First-principles data

TiZrCrN3 (P3m1, #156); DFT (PBE); average volume per atom 10 Å3/atom
potassium hexafluoropalladate(IV) (K2PdF6) (Fm-3m, #225); DFT (LDA); average volume per atom 13 Å3/atom [experiment: K2PdF6 (P-3m1): volume 14.68 Å³/atom (diffraction)]
NaSb (Fm-3m); DFT (PBEsol); average volume per atom 29 Å3/atom [experiment: NaSb (P21/c): volume 29.80 Å³/atom (diffraction)]
paraelectric hexagonal ScMnO3; DFT (PBEsol); average volume per atom 11 Å3/atom
ScInN2 (P4/mmm, #123); DFT (PBEsol); average volume per atom 12 Å3/atom
TiMoSi4 (Amm2, #38); DFT (PBEsol); average volume per atom 14 Å3/atom
SnSiO4 (P2_1, #4); rigid-ion Morse (force field) (remark: doubtful: it relaxed to a cell whose proportions differ from the given one's by over 8%); average volume per atom 15 Å3/atom
MgZnO2 (P3m1); DFT (LDA); average volume per atom 12 Å3/atom
CoCu (C2/m, #12); DFT (PBEsol); average volume per atom 11 Å3/atom
Li2FeCl4 (Cmmm); DFT (PBEsol); average volume per atom 18 Å3/atom
InAlSb2 (Cm), -0.75% biaxial strain in the (010) plane; DFT (PBEsol); average volume per atom 32 Å3/atom
W2Mo2Se7Te (Cm, #8), +1.5% (100) biaxial strain; GFN1-xTB (tight binding) (remark: doubtful: it relaxed to a cell whose proportions differ from the given one's by over 8%); average volume per atom 20 Å3/atom
SiGa (I-4m2, #119); PET-OMAD-S (machine-learned potential); average volume per atom 17 Å3/atom
ZrGa8 (I4/mmm, #139); PET-OMat-S (machine-learned potential); average volume per atom 18 Å3/atom
Cu3Al (Pmmn, #59), +1% (010) biaxial strain; DFT (PBE); average volume per atom 13 Å3/atom
TaWCo3Cu (R3m, #160), +1% (0001) biaxial strain; DFT (PBE); average volume per atom 13 Å3/atom